First-principles data

Task: estimate the HSE06 result for tetragonal MgAuZn2Se4 (space group #121) ((001)-plane biaxial strain: +1.2%).
Answer: calculated band gap 0.00 eV

Task: estimate the SCAN result for ZrVAg (space group P4/nmm) (at 5 GPa).
Answer: calculated band gap 0.00 eV

Task: estimate the PBEsol result for In2Al4P3As3 (space group P3m1) (+2% biaxial strain in the (0001) plane).
Answer: calculated band gap 0.79 eV

Experimentally, PbSe0.5Te0.5 (alloy, Fm-3m) has a band gap of 0.3 eV (300 K, optical gap).
Q: What does HSE06 give for Pb2SeTe (space group C2/m)?
A: The calculated band gap is 0.97 eV.

Task: estimate the mBJ result for rhombohedral LuScB2O6 (space group #148).
Answer: calculated band gap 5.75 eV

Task: estimate the HSE12 result for AlBP2 (space group P3m1) (at 6 GPa).
Answer: calculated band gap 1.19 eV

Experimentally, In2O3 (cubic, Ia-3) has a band gap of 2.6 eV (indirect, forbidden).
Q: What does LDA give for Rh2O3(II)-type indium sesquioxide?
A: The calculated band gap is 0.96 eV.

Q: What does HSE06 give for P2Se5 (space group Fdd2)?
A: The calculated band gap is 2.76 eV.

Q: What does SOGGA11-X give for rhombohedral GaBAs2 (space group #160) ((10-10)-plane biaxial strain: -0.5%)?
A: The calculated band gap is 2.74 eV.

Experiment gives unstrained LaAlO3 (perovskite, R-3c) a band gap of 5.6 eV.
Q: What does r2SCAN give for rhombohedral lanthanum aluminum oxide (uniaxially strained by +2.4% along [1-100])?
A: The calculated band gap is 4.00 eV.

Q: What does HSE06 give for orthorhombic BaAlGaSe4 (space group #40) (+3% strain along [001], no Poisson relaxation)?
A: The calculated band gap is 3.36 eV.

Task: estimate the HSE06 result for RbZnSbCl6 (space group P312).
Answer: calculated band gap 4.21 eV